Computed values

We ran DFT-PBE on B2 CoFe and found that its spin polarization near the Fermi level is -56.62 %, its polycrystalline shear modulus in the Voigt-Reuss-Hill approximation is 91.52 GPa, its E_VRH is 236.6 GPa, its elastic stiffness constant C11 is 263.4 GPa, its elastic stiffness constant C12 is 153.2 GPa and its elastic stiffness constant C44 is 128.5 GPa.
We ran PBE+D3(BJ) on WMo3S8 [Imm2, orthorhombic] and found that its V/N is 17 Å³ per atom.
When LiBiHf2O6 [Fm-3m, cubic] is calculated with DFT (LDA), the polycrystalline shear modulus in the Voigt-Reuss-Hill approximation is 86.75 GPa, the E_VRH is 226.1 GPa, the elastic stiffness constant C11 is 403.9 GPa, the elastic stiffness constant C12 is 84.97 GPa and the elastic stiffness constant C44 is 56.29 GPa.
When 2H-SiC [P63mc] (+0.75% biaxial strain in the (0001) plane) is calculated with PBE0, the calculated E_g^dir is 5.647 eV. When unstrained SiC (3C, F-43m) is measured, the smallest direct gap is 6.0 eV (298 K).
When cobalt metal (Co) [Fm-3m, cubic] is calculated with DFT-PBEsol (remark: doubtful), the elastic stiffness constant C12 is 193.9 GPa, the Poisson's ratio (Voigt–Reuss–Hill average) is 0.291 and the polycrystalline P-wave velocity is 6.482 km/s. Measurements on Co (Fm-3m) find a C12 of 160 GPa (298 K) and a Poisson's ratio of 0.337 (β (fcc), 298 K). Measurements on Co (hcp, P63/mmc) find a longitudinal speed of sound of 5798 m/s (polycrystal).
We ran DFT (r2SCAN) on Ti2TaMoRu4 [P4/mmm, tetragonal] and found that its ΔH_f is -0.4 eV per atom.
We ran DFT-PBEsol on MnSe [P63/mmc] (-0.5% uniaxial strain along [0001]) and found that its maximum local spin moment is 3.846 Bohr magnetons, its ΔE vs. the undeformed cell is 0.157 meV/atom and its σ_uniaxial (tensile > 0) is -0.501 GPa.
We ran DFT-PBE on Li5PS4Cl2 [Amm2] (+1% biaxial strain in the (001) plane) (remark: doubtful) and found that its hole effective mass (harmonic mean over directions) is 1.491 mₑ.
We ran MEAM (force field) on CSi7 [R3, rhombohedral] (-1% uniaxial strain along [11-20]) and found that its V/N is 16 Å³ per atom.
When InGa2Sb3 [P3m1, trigonal] (at 1.5 GPa) is calculated with DFT (r2SCAN), the V/N is 30 Å³ per atom.
When an isolated sheet of Sn3S2Se4 (+1.6% biaxial strain in its plane) is calculated with hybrid DFT (HSE06) (remark: doubtful), the electron affinity χ is 5.0 eV.
When Zr3Si5C8 [P3m1, trigonal] (+1% uniaxial strain along [0001]) is calculated with DFT (LDA), the m_e* is 0.82 mₑ.
When NbWS4 [Cm, monoclinic] is calculated with RPBE, the electronic density of states near the Fermi level (within about 0.2 eV) is 0.447 states/eV per atom.
We ran PET-OMat-S (machine-learned potential) on RuFe3Pb4 [R3, rhombohedral] (remark: doubtful: it relaxed to a cell whose proportions differ from the given one's by over 8%; without LO-TO splitting) and found that its highest optical phonon frequency at Γ is 194 1/cm.
We ran vdW-DF on Ru4IrCu3Al6 [Amm2, orthorhombic] (+1.5% biaxial strain in the (001) plane) and found that its electronic density of states near the Fermi level (within about 0.4 eV) is 0.500 states/eV per atom.
We ran MACE-MPA-0+D3(BJ) (machine-learned potential) on a sheet of Hf2ZrS2Se4 (-2% biaxial strain in its plane) and found that its ΔE vs. the undeformed cell is 8.709 meV/atom and its average in-plane stress (tensile positive) is -1.862 N/m.